DFT results

DFT (LDA) gives CSn<sub>5</sub> (Imm2, No. 44) (under 2 GPa pressure) a N(E) within ~0.2 eV of E<sub>F</sub> of 0.115 states/eV per atom.
PBE+U predicts that Gd<sub>2</sub>CuAl<sub>12</sub> (P4/nbm, No. 125) has a heat of formation of -0.21 eV per atom.
DFT (PBEsol) gives Ti3Se4 (C2/m) (+4.5% shear strain between [001] and [010]) a magnetic moment of 0.00 μ_B/atom.
Measurements on LaSe (Fm-3m) find a volume of 27.60 Å³/atom (diffraction). DFT (PBE) predicts that rock-salt LaSe (Fm-3m) has a volume of 28.4 Å³/atom.
RPBE predicts that ordered Hf<sub>0.25</sub>Zr<sub>0.75</sub>C (C2/m, No. 12) ((010)-plane biaxial strain: +1.5%) has a strain-induced change in total energy of 8.792 meV per atom and a direction-averaged in-plane stress σ<sub>ip</sub> (positive for tension) of 6.935 GPa.
DFT (PBEsol) predicts that ordered Sn<sub>1.5</sub>Si<sub>1.5</sub>Ge<sub>2</sub>C (Pmm2, No. 25) ((100)-plane biaxial strain: +1%) has a volume of 20.1 Å³/atom.
DFT (PBEsol) predicts that 3R-calcium disilicide (R-3m, No. 166) ((0001)-plane biaxial strain: -2.4%) has a N(E) within ~0.2 eV of E<sub>F</sub> of 0.236 states/eV per atom, an average band velocity magnitude at E<sub>F</sub> of 4.120 10⁵ m/s, a strain-induced change in total energy of 13.59 meV per atom and a direction-averaged in-plane stress σ<sub>ip</sub> (positive for tension) of -4.375 GPa.
DFT (r2SCAN) gives MgCd2ZnSe4 (R3m) a computed smallest direct gap of 1.468 eV.